DFT results

Y3GeC [Pm-3m] by PET-OMat-S (machine-learned potential) => formation energy -0.60 eV/atom
Mn3B4 [No. 71], -1% (010) biaxial strain by r²SCAN => density of states within about 0.2 eV of the Fermi level 0.330 states/eV per atom, spin polarisation near the Fermi level 0.85 %, largest spin moment on one atom 2.304 μB [experimental value: unstrained Mn3B4 (Immm): ordered moment = 0.44 μB (powder, for Mn, Mn at 4(g) site, neutron diffraction)]
MnNbZn6 [No. 123] by GGA-PBEsol => elastic constant C13 99.62 GPa, elastic constant C33 190.9 GPa, elastic constant C44 95.17 GPa, largest spin moment on one atom 2.532 μB, Poisson's ratio (Hill average) 0.259, longitudinal speed of sound in a polycrystal 5.237 km/s
TeS [P1], at 0.5 GPa by GGA-PBEsol => lattice constant a 4.009 Å, lattice constant b 4.113 Å, lattice constant c 10.49 Å, density 5.235 g/cm³, mean distance to the nearest neighbour 2.389 Å, longest distance from S to its first shell of neighbours 2.548 Å
Pd7Cd [No. 225], -1.2% (110) biaxial strain by r²SCAN => density of states within about 0.2 eV of the Fermi level 1.327 states/eV per atom, energy relative to the unstrained cell 3.200 meV/atom, mean in-plane stress, positive in tension -2.812 GPa
C6HI2N3O6 [No. 5] by HSE06+D3 => volume 15.7 Å³/atom
FeGa4 [No. 123] by r²SCAN => magnetic moment 0.42 μB/atom
In4Al2N3Sb3 [P3m1] by MACE-MPA-0 (machine-learned potential) (remark: doubtful: it relaxed to a cell whose proportions differ from the given one's by over 8%) => volume 23.0 Å³/atom
1T-PdSe2 [No. 164], -1.2% uniaxial deformation along [0001] by r²SCAN => computed band gap 0.00 eV [experimental value: unstrained PdSe2 (layered pentagonal, Pbca): band gap = 0.49 eV (300 K, photoconductor spectral response)]
LaCu2BiO2Te2 [Cmm2] by M05 => onset of strong absorption (10 per μm) 2.844 eV, reflectance at 589 nm 29.28 %, refractive index at 589 nm 3.358, extinction coefficient at 589 nm 0.035, refractive index at 193 nm 2.786, extinction coefficient at 193 nm 1.928
PbSe2 [Pbcn] by GFN1-xTB (tight binding) => volume 27.3 Å³/atom
AuGaSe2 [No. 84] by PET-OMat-S (machine-learned potential) => volume 34.6 Å³/atom
Cd2Hg3ZnS6 [No. 8] by r²SCAN => hole mass (harmonic mean over directions) 0.252 m_e
Ta2MoO8 [No. 35], +6.75% shear deformation between [010] and [001] by r²SCAN (remark: doubtful: the cells may differ in a second way, such as a distortion that only some of them made, so their differences needn't come from the stated change) => electron effective mass 2.22 m_e
Rb3N [No. 221] by CHGNet 0.3.0 (machine-learned potential) => shear modulus (Hill average) 4.04 GPa, Young's modulus (Hill average) 10.14 GPa, elastic constant C11 14.20 GPa, elastic constant C12 3.25 GPa, elastic constant C44 3.29 GPa, Poisson's ratio (Hill average) 0.255
ZnAl2SnO6 [No. 146], ordered, space group R3, 23% unlike pairs by r²SCAN => energy relative to the R3 order with 100% unlike pairs 37.10 meV/atom
Pd4NiCuSn2 [No. 47] by GGA-PBEsol => lowest optical phonon at the zone centre (negative if imaginary) 90.90 cm⁻¹
27H-SiC, +1% uniaxial deformation along [11-20] by EDIP (force field) => volume 10.4 Å³/atom [experimental value: unstrained SiC (R3m): volume = 10.33 Å³/atom (diffraction)]
Pb4TiRuO8 [No. 65] by LAK => magnetic moment 0.14 μB/atom
ordered Hf0.5Zr0.5Ti2MoC3 [No. 6] by r²SCAN => density 7.049 g/cm³, mean distance to the nearest neighbour 2.159 Å, lattice constant a 5.404 Å, lattice constant b 3.120 Å, lattice constant c 10.29 Å, β of the conventional cell 100.1 °
Zn2Ni12CuAg [No. 65], -2.25% (001) biaxial strain by PBEsol+DMFT => largest lasting moment of a d shell in the paramagnet 0.260 μB, largest instantaneous moment of a d shell 1.016 μB, mass enhancement of the quasiparticles 2.076
Ti3S4Te2 [No. 156] by rev-vdW-DF2 => formation energy -1.23 eV/atom
Fe2N [No. 164] by WC => computed band gap 0.00 eV
CuAl8 [No. 139] by GGA-PBEsol (remark: without LO-TO splitting) => highest zone-center phonon 318 cm-1
Cd2Nb2O7 [No. 12] by GGA-PBEsol => electron effective mass 1.34 m_e
La4ScGa3O12 [No. 2] by r2SCAN+rVV10 => formation energy -3.26 eV/atom
Ca2PdCuP2 [No. 187] by PET-OMAD-S (machine-learned potential) => elastic constant C44 35.73 GPa, Poisson's ratio (Hill average) 0.280, longitudinal speed of sound in a polycrystal 5.446 km/s, transverse speed of sound in a polycrystal 3.012 km/s, elastic Debye temperature 376.2 K
SrCuO6I [No. 163] by MACE-MPA-0 (machine-learned potential) => formation energy -1.23 eV/atom
RuNiPt6 [No. 139] by MACE-MPA-0 (machine-learned potential) => elastic constant C44 87.91 GPa, Poisson's ratio (Hill average) 0.364, longitudinal speed of sound in a polycrystal 4.463 km/s, transverse speed of sound in a polycrystal 2.064 km/s, elastic Debye temperature 281.0 K
UV2 [No. 227], +4.5% uniaxial deformation along [001] by MACE-MPA-0 (machine-learned potential) (remark: without LO-TO splitting) => highest zone-center phonon 227 cm-1
K2TaAlO6 [No. 225], -4.5% uniaxial deformation along [001] by SOGGA => density of states within about 0.2 eV of the Fermi level 0.603 states/eV per atom, energy relative to the unstrained cell 24.19 meV/atom, uniaxial stress, positive in tension -15.49 GPa
Fe4CoIn2 [No. 166] by GGA-PBEsol => formation energy 0.12 eV/atom